1. Sr(HF)2(HF2)F (space group Pcca, no. 54): r2SCAN E_form -2.5 eV atom⁻¹
2. CsTiO(BO3) (space group P3): r2SCAN mass per unit volume 3.90 g/cc, cohesive energy per atom 6.06 eV atom⁻¹
3. Ti-Ta-Ru compound Ti2TaRu3 (space group P-3m1, no. 164): PBEsol E_form -0.6 eV atom⁻¹
4. lithium hydrogen difluoride (LiHF2) (space group R-3m, no. 166): rev-vdW-DF2 net magnetic moment μ 0.0 μB per atom
5. Ga3Al2SbAs4 (space group Cm, no. 8): HSE06 theoretical bandgap 1.6 eV
6. NbNCl2 (space group Imm2, no. 44): r2SCAN+rVV10 mass per unit volume 3.47 g/cc, signed distance to the hull of all other phases (positive above) 294 meV/atom, cohesive energy per atom 4.66 eV atom⁻¹
7. antiperovskite Ca3SnO, temperature: 300: self-consistent phonons (a learned potential corrected by r2SCAN, on DFT's structure as the potential relaxed it when warm) minimum static SCPH frequency in the supercell at 300 K with a machine-learned potential corrected to r2SCAN 59 cm⁻¹, static frequency of the softest cell-doubling mode at 300 K (SCPH, r2SCAN-corrected potential) 74 cm⁻¹, static frequency of the lowest Γ-point optical phonon at 300 K from SCPH with an r2SCAN-corrected potential 122 cm⁻¹, lowest optical phonon frequency at q = 0 in the static limit, if the mode is polar, at 300 K from SCPH with a machine-learned potential corrected to r2SCAN 122 cm⁻¹, σ^A (300 K, SCPH, r²SCAN-corrected ML potential) 0.20, equilibrium volume at 300 K (SCPH, r2SCAN-corrected MLIP) 22.69 Å³/atom; vs lab value: volume = 22.59 Å³/atom (diffraction)
8. sodium hydroselenide (NaHSe) (space group P63mc, no. 186): r2SCAN average volume per atom 30 Å³/atom
9. Ag2PdO2 (silver palladium oxide) (space group Immm, no. 71): r2SCAN theoretical smallest direct gap 1.10 eV
10. K5Li5Sb2 (space group P3m1): r2SCAN electrical resistivity of a square nanowire 8 nm wide at 300 K (r2SCAN) 31.3 μΩ-cm
11. K2NaAuO2 (space group Ibam): r2SCAN+rVV10 average volume per atom 18 Å³/atom
12. Li3BaHg2 (space group P6/mmm): r2SCAN spectral width of the transparent region above the lowest plasmon frequency 0.00 eV, bandwidth of hyperbolic dispersion 0.00 eV, chroma C* 10, L* colour parameter 89, CIELAB a* -2, color coordinate b* 10
13. Ca4BiBr5 (calcium bismuth bromide) (space group Cmmm, no. 65): r2SCAN+rVV10 E_form -2.0 eV atom⁻¹
14. cesium trichlorostannate (CsSnCl3) (space group Cmc21, no. 36): HSE06 theoretical smallest direct gap 4.74 eV; vs lab value: CsSnCl3 (cubic perovskite, Pm-3m): band gap = 2.83 eV (powder, 300 K, UV-visible diffuse reflectance)
15. Rb(AsF3)(BF4) (space group P1, no. 1), gap: G0W0: the Bethe-Salpeter equation (on r2SCAN's bands) BSE binding energy of the lowest singlet exciton 2.840 eV, first bright exciton energy above S1 0.000 meV, energy of the first non-dark singlet exciton relative to the lowest singlet 0.000 meV, total oscillator strength of the lowest bright exciton 1.60 per nm³, polarization-maximized oscillator strength of the lowest bright excitonic transition 4.8 per nm³, exciton singlet–triplet splitting 1950.1 meV
16. V2AuC (vanadium gold carbide) (space group P63/mmc, no. 194): r2SCAN net magnetic moment μ 0.0 μB per atom